Computed values

1. pre-perovskite lead titanium oxide, -1% [001] uniaxial strain: PET-MAD-S 1.6 (machine-learned potential) average volume per atom 14.6 A^3/atom [lab value: unstrained PbTiO3 (I4/m): volume = 14.65 Å³/atom (293 K, diffraction)]
2. AuCu5Sn4Bi2 [Cm], -0.75% biaxial strain in the (001) plane: DFT-r2SCAN average volume per atom 20.1 A^3/atom
3. 2H-tungsten(IV) selenide, under biaxial strain of -3% in the (0001) plane: PBE+D3(BJ) average volume per atom 18.9 A^3/atom [lab value: unstrained WSe2 (P63/mmc): volume = 20.26 Å³/atom (diffraction)]
4. PbBi₂Te₄ [I-4m2]: DFT-PBE average volume per atom 37.6 A^3/atom
5. GaBN2 [P-6m2]: rev-vdW-DF2 average volume per atom 12.7 A^3/atom
6. ordered Hg₀.₅Cd₀.₅Se₀.₅Te₀.₅ [R3m]: PET-OMat-S (machine-learned potential) average volume per atom 26.6 A^3/atom
7. HfNbCrN₃ [P3m1], -1% [0001] uniaxial strain: SevenNet-l3i5 (machine-learned potential) average volume per atom 10.5 A^3/atom
8. CuCr2Se4 [Fd-3m]: CHGNet 0.3.0 (machine-learned potential) average volume per atom 20.2 A^3/atom [lab value: volume = 19.72 Å³/atom (293 K, diffraction)]
9. SbFeO₃ [P4mm]: PET-OMat-S (machine-learned potential) (remark: not the ground state) average volume per atom 13.5 A^3/atom
10. ordered Ga₀.₅Al₀.₅Sb [P3m1]: DFT (LDA) average volume per atom 28.5 A^3/atom
11. ordered Ga₀.₅Al₀.₅P₀.₂₅Sb₀.₇₅ [Pm], under biaxial strain of +1.5% in the (001) plane: MACE-MPA-0+D3(BJ) (machine-learned potential) average volume per atom 27.0 A^3/atom
12. HfZrSnO₆ [P3m1], at a pressure of 5 GPa: DFT-PBE average volume per atom 10.9 A^3/atom
13. kesterite copper zinc tin sulphide: SevenNet-0 (machine-learned potential) average volume per atom 20.4 A^3/atom [lab value: volume = 20.02 Å³/atom (293 K, diffraction)]
14. GaAl₂N₂As [P2₁]: DFT-PBE average volume per atom 14.2 A^3/atom
15. MgLaAlO₄ [I4mm]: SevenNet-0 (machine-learned potential) average volume per atom 12.5 A^3/atom
16. TiLi₂Al [Fm-3m]: DFT (LDA) average volume per atom 14.0 A^3/atom
17. Ca₃AsBi [Pm-3m]: r2SCAN+rVV10 average volume per atom 33.1 A^3/atom
18. diplatinum silicide [P6₃/mmc], at a pressure of 16 GPa: DFT-PBE average volume per atom 14.0 A^3/atom [lab value: Pt2Si (I4/mmm) at ambient pressure: volume = 15.49 Å³/atom (diffraction)]
19. NiZnN₂Cl₂ [Amm2], at a pressure of 6 GPa: rev-vdW-DF2 average volume per atom 13.6 A^3/atom
20. PbSi₄ [R3m]: WC average volume per atom 23.7 A^3/atom
21. Fe₂CoSi [P4/mmm]: DFT-PBE average volume per atom 11.2 A^3/atom
22. InGaAlAs₃ [P3m1], +0.75% [11-20] uniaxial strain: DFT-PBE average volume per atom 25.7 A^3/atom
23. antifluorite Rb2Se [Fm-3m]: DFT-PBEsol average volume per atom 42.0 A^3/atom [lab value: volume = 42.97 Å³/atom (diffraction)]
24. Co₂Ni₃Cu₃ [P4mm]: SevenNet-0 (machine-learned potential) average volume per atom 11.2 A^3/atom
25. cubic tripotassium antimonide: DFT-r2SCAN average volume per atom 37.8 A^3/atom [lab value: volume = 38.29 Å³/atom (diffraction)]
26. In₄PO₄I [C2/m]: DFT-PBEsol average volume per atom 18.9 A^3/atom
27. KScNb₂O₆ [P4/mmm], at a pressure of 15 GPa: MACE-MPA-0 (machine-learned potential) average volume per atom 12.1 A^3/atom
28. clausthalite (lead monoselenide): DFT (LDA) average volume per atom 27.6 A^3/atom [lab value: volume = 28.67 Å³/atom (298 K, diffraction)]
29. Ti3Sn [Pm-3m]: SevenNet-l3i5 (machine-learned potential) average volume per atom 18.1 A^3/atom
30. Zn₃SiO₅ [R3m]: rigid-ion Morse (force field) average volume per atom 11.5 A^3/atom
31. YIn₂N₃ [C2/c], under biaxial strain of -3% in the (001) plane: PET-MAD-S 1.6 (machine-learned potential) average volume per atom 12.7 A^3/atom
32. Ca₂AlAsO₆ [Fm-3m], at a pressure of 6 GPa: DFT-PBEsol average volume per atom 9.8 A^3/atom